r2SCAN+rVV10 run on orthorhombic iron tetraboride finished: density of states within about 0.4 eV of the Fermi level = 0.337 states/eV per atom
PBE run on ordered KTa0.5Nb0.5S3 (space group P4/mmm) finished: theoretical band gap = 0.00 eV
r2SCAN run on ordered Cd0.5Zn0.5O (space group P3m1) finished: lattice constant a = 3.396 Å, lattice constant c = 11.27 Å, density = 6.192 g/cm³, mean distance to the nearest neighbour = 2.043 Å, shortest distance from Zn to its first shell of neighbours = 1.944 Å, longest distance from Zn to its first shell of neighbours = 2.040 Å
PBE+U run on Mg2Cr2Zr2O9 (space group P-3c1) finished: volume = 11.3 Å³/atom
rigid-ion Morse (force field) run on cubic barium titanate (space group Pm-3m), +0.8% biaxial strain in the (110) plane finished: energy relative to the unstrained cell = 1.746 meV/atom, mean in-plane stress, positive in tension = 2.695 GPa
GFN1-xTB (tight binding) run on InB5N6 (space group Amm2) (remark: doubtful: it relaxed to a cell whose proportions differ from the given one's by over 8%) finished: mean electron mass = 0.47 m_e
HSE06 run on HfPbTe2Se2, two-dimensional (2D) nanosheet finished: theoretical band gap = 0.00 eV
PBEsol run on Ba3SrTa2O9 (space group P-3m1), -1.6% biaxial strain in the (11-20) plane finished: volume = 15.1 Å³/atom; vs expt.: unstrained Ba3SrTa2O9 (P63/mmc): volume 16.34 Å³/atom (diffraction)
HSE06@PBE run on CdZnCl4 (space group C2/m) finished: theoretical band gap = 4.99 eV
WC run on aluminum oxychloride, two-dimensional (2D) nanosheet finished: electron affinity = 1.77 eV
r2SCAN+D3(BJ) run on TaGe2Sb (space group P3m1) finished: density = 7.639 g/cm³, mean distance to the nearest neighbour = 2.658 Å, lattice constant a = 4.054 Å, lattice constant c = 20.53 Å, mean distance from the Ta site to its first shell of neighbours = 2.728 Å
LDA run on WC-type tantalum carbide finished: volume = 11.1 Å³/atom; vs expt.: TaC (Fm-3m): volume 11.04 Å³/atom (diffraction)
HSE06 run on OsTeSe (space group Pmn2_1), on the lattice of FeTeSe finished: theoretical smallest direct gap = 1.825 eV
r2SCAN run on V3TlO7 (space group P21/m) finished: largest spin moment on one atom = 1.090 μB
rigid-ion Morse (force field) run on barium zincate (space group P3_121), +1.5% biaxial strain in the (0001) plane, other dimensions held finished: energy relative to the unstrained cell = 4.201 meV/atom, mean in-plane stress, positive in tension = 2.517 GPa
PBE run on CuSnZn2O4 (space group C2/m), +1.5% biaxial strain in the (001) plane finished: longest distance from Sn to its first shell of neighbours = 2.147 Å, strain normal to the (001) plane = -1.095 %
SevenNet-0 (machine-learned potential) run on GeSi3 (space group P2/m), -1.6% biaxial strain in the (100) plane (remark: without LO-TO splitting) finished: top optical phonon = 407 cm-1; vs expt.: Si0.75Ge0.25 (diamond-type random alloy, Fd-3m): highest zone-centre phonon 502 cm⁻¹ (film, 300 K, Raman scattering)
PET-OMAD-S (machine-learned potential) run on ordered Cd0.75Zn0.25Te (space group P3m1) finished: elastic constant C44 = 13.49 GPa
SevenNet-0 (machine-learned potential) run on FeCoPdNi (space group Pmmm) finished: volume = 12.3 Å³/atom
PBE run on EuTa2O6 (space group P4/mmm), -1.6% biaxial strain in the (001) plane finished: strain normal to the (001) plane = 1.001 %
AM05 run on rock salt scandium nitride finished: density of states within about 0.2 eV of the Fermi level = 0.031 states/eV per atom, shear modulus (Hill average) = 165.3 GPa, Young's modulus (Hill average) = 393.5 GPa, elastic constant C11 = 424.3 GPa, elastic constant C12 = 105.5 GPa, elastic constant C44 = 169.3 GPa
PBE run on WVGe2Si2 (space group P4mm) (remark: doubtful: it includes the strain energy of another functional's geometry) finished: energy of formation = -0.15 eV/atom
PET-OMAD-S (machine-learned potential) run on ordered W0.25Mo0.75N (space group C2/m) finished: bulk modulus = 348 GPa
PBE+U run on Y3FeO6 (space group Cmc2_1) finished: lattice constant a = 8.895 Å, lattice constant b = 11.16 Å, lattice constant c = 5.470 Å